Simulation summary

Task: estimate the DFT (PBEsol) result for NiPt3Si8 (No. 221).
Answer: volume 15.2 Å³ per atom

Task: estimate the DFT (PBEsol) result for Cu2CdGeSe2S2 (No. 42).
Answer: volume 21.0 Å³ per atom

Q: What does HSE06 hybrid DFT give for Al2Si2SO5 (Cm)?
A: The volume is 11.7 Å³ per atom.

Q: What does r2SCAN meta-GGA give for ZrHfO4 (No. 88)?
A: The volume is 11.1 Å³ per atom.

Task: estimate the r2SCAN+D3(BJ) result for Zr2AlN (No. 12).
Answer: volume 16.2 Å³ per atom

Q: What does rev-vdW-DF2 give for IrBr3 (C2/m)?
A: The volume is 26.8 Å³ per atom.
In experiments on it, the volume is 25.96 Å³/atom (diffraction).

Task: estimate the SevenNet-l3i5 (machine-learned potential) result for Zr8Ir5RhCo2 (No. 8).
Answer: volume 18.1 Å³ per atom

Q: What does r2SCAN+rVV10 give for AuAsTe (No. 29)?
A: The volume is 25.7 Å³ per atom.

Task: estimate the MACE-MPA-0 (machine-learned potential) result for Ag3Zn3Al2 (No. 12).
Answer: volume 16.6 Å³ per atom

Task: estimate the MACE-MPA-0 (machine-learned potential) result for Mg2HgHf3Ti3Ag3 (No. 35).
Answer: volume 19.6 Å³ per atom

Task: estimate the r2SCAN meta-GGA result for Si4C3Ge (No. 31).
Answer: volume 12.5 Å³ per atom

Q: What does GFN1-xTB (tight binding) give for AlInGa3P5 (No. 8)?
A: The volume is 22.8 Å³ per atom.